Simulation summary

Formula & Symmetry & Case & Functional & Remark & Result & experimental value \\
\hline
zinc blende BeSe & - & (110)-plane biaxial strain: +1.6% & PBEsol on HSE06 bands + SOC & - & direction-averaged μ$_{e}$ at 300 K 411.6 cm²/Vs; directionally averaged electron mobility in the plane of the applied strain at T = 300 K 429.8 cm²/Vs; μ$_{e}$,⊥(300 K) along the strain-plane normal 375.3 cm²/Vs; Tr(μ$_{h}$)/3 at T = 300 K 278.9 cm²/Vs; average hole drift mobility in the plane of strain at 300 K 171.9 cm²/Vs; μ$_{p}$ normal to the strained plane at 300 K 492.9 cm²/Vs & - \\
Co$_{2}$CrTe$_{4}$ & P-42m & - & HISS & not the ground state & calculated bandgap energy 0.0 eV & - \\
Sr$_{2}$HgP$_{2}$ & I4/mmm & - & HSE06 & - & calculated bandgap energy 1.0 eV & - \\
LaOF & P4/nmm & same cell size and shape as PrOF & PBEsol & - & mean nearest-neighbor separation 2.360 Å; mean distance between the lanthanum site and the 9 closest atoms 2.469 Å & - \\
β-BeO & - & uniaxial strain ∥ [100]: +1.5% & r2SCAN+D3(BJ) & - & wavenumber of the lowest-lying optical phonon at the Brillouin zone centre (negative if imaginary) 189.5 cm-1; average electronic part of the relative permittivity 2.889; long-wavelength index of refraction (isotropic average) 1.700 & unstrained BeO (P63mc): electronic permittivity 3 (optical dielectric constant); unstrained BeO (hexagonal, P63mc): refractive index 1.72 (at 589 nm) \\
Ba$_{2}$CoAgC & P4/mmm & at 1.5 GPa & r2SCAN & without LO-TO splitting & highest optical phonon frequency at Γ 682 cm-1 & - \\
ZrMoS$_{4}$ & Pm & (001)-plane biaxial strain: -1.5% & HSE06+D3(BJ) & without LO-TO splitting & highest optical phonon frequency at Γ 428 cm-1 & - \\
Ag2MgSnS3Se & Cm & - & HSE06 & - & calculated bandgap energy 1.5 eV & - \\
AuSi & Pnma & - & HSE06 & - & calculated bandgap energy 0.0 eV & - \\
Ca$_{2}$SiO$_{4}$ & P2$_{1}$/m & - & r2SCAN & - & CBM effective mass 0.47 m0 & - \\
TiW & Pmm2 & - & SCAN & - & formation energy from the elements 0.0 eV per atom & - \\
Ru$_{2}$CuAl & P4mm & - & r2SCAN & - & V/N 13 Å^3/atom & - \\
NaH$_{2}$N & P-42$_{1}$m & (001)-plane biaxial strain: -1% & HSE06+D3 & - & V/N 9 Å^3/atom & unstrained NaH2N (Fddd): volume 11.79 Å³/atom (diffraction) \\
NbBSe & R-3m & uniaxial strain ∥ [1-100]: +0.75% & HSE06+D3(BJ) & - & electronic density of states near the Fermi level (within about 0.2 eV) 0.168 states/eV per atom; strain energy E$_{s}$ 0.695 meV atom⁻¹; uniaxial normal stress (compression negative) 2.230 GPa & - \\
Al4Ga & I4/m & on the lattice of Al4Si & MACE-MPA-0 (machine-learned potential) & without LO-TO splitting & highest optical phonon frequency at Γ 270 cm-1 & - \\
Sc$_{2}$ZnAl & Pmma & - & PBEsol & - & resistivity ρ at 300 K 33 μΩ·cm & - \\